DFT results

With DFT (PBEsol), we obtain for HfMo₂Si₄Ti in Pm (remark: without LO-TO splitting) a highest optical phonon frequency at Γ of 445 cm⁻¹.
Calculations on F₅K₂P in I4mm with DFT (PBEsol) yield a V/N of 16 Å³/atom.
Calculations on AlAu₃Zr₂ in P4/mmm with EAM (force field) yield a V/N of 20 Å³/atom.
Calculations on GaGeSbSe in P3m1 with SevenNet-0+D3(BJ) (machine-learned potential) yield a V/N of 26 Å³/atom.
Experimentally, unstrained LaInO3 (Pnma) has a volume of 13.97 Å³/atom (295 K, diffraction). With vdW-DF3-opt1, we obtain for LaInO₃ (lanthanum indium oxide) in P6₃/mmc (-2% uniaxial strain parallel to [112̄0]) a V/N of 16 Å³/atom.
As measured, Li2MgSe4Sn (orthorhombic diamond-like, Pmn21) has a band gap of 2.62 eV (powder, 300 K, UV-vis-NIR diffuse reflectance). Calculations on Li₂MgSe₄Sn in P2/m with HSE06 hybrid DFT yield a theoretical direct gap E_g,dir of 0.966 eV and a hole effective mass (harmonic mean over directions) of 0.579 m₀.
With PET-MAD-S 1.6 (machine-learned potential), we obtain for Cu₃LiTe₄Ti in P4̄3m (under biaxial strain of +4.5% in the (111) plane, other dimensions fixed) (remark: without LO-TO splitting) a highest optical phonon frequency at Γ of 282 cm⁻¹.
With HISS, we obtain for ordered Cd₀.₂₅Hg₀.₇₅Te in R3m a V/N of 35 Å³/atom.
Calculations on Al₃IrTa₂ in P6₃/mmc with DFT (PBEsol) yield an elastic constant C33 of 359.9 GPa, an elastic constant C44 of 120.9 GPa, a Poisson's ratio (Voigt–Reuss–Hill average) of 0.260, a polycrystalline longitudinal sound velocity of 5.490 km s⁻¹, a polycrystalline transverse sound velocity of 3.128 km s⁻¹ and a Debye temperature from elastic wave velocities of 418.7 K.
As measured, Zr (P63/mmc) has a resistivity of 40 μΩ cm (hcp, 293 K), a resistivity of 41.7 μΩ cm (hexagonal) and an electron–phonon coupling constant of 0.41 (empirical value). Calculations on hcp zirconium with DFT (PBEsol) yield a ρ_ab (phonon-limited, 300 K) of 54.40 μΩ·cm, a c-axis ρ_e-ph at 300 K of 43.82 μΩ·cm, a dimensionless electron–phonon coupling λ_el-ph of 0.739 and a mean free path l_e of conduction electrons at 300 K of 3.034 nm.
With DFT (PBEsol), we obtain for Co₂MgMn in P4/mmm a polycrystalline longitudinal sound velocity of 6.158 km s⁻¹, a polycrystalline transverse sound velocity of 3.478 km s⁻¹ and a Debye temperature from elastic wave velocities of 503.1 K.
As measured, Cd0.75Hg0.25Te (alloy, F-43m) has an optical gap of 1.15 eV (film, electrodeposited as x = 0.72, annealed at 300 C with Hg loss, optical absorption). Calculations on ordered Cd₀.₇₅Hg₀.₂₅Te in R3m (at p = 1 GPa) with HSE06 hybrid DFT yield a theoretical E_gap of 1.0 eV.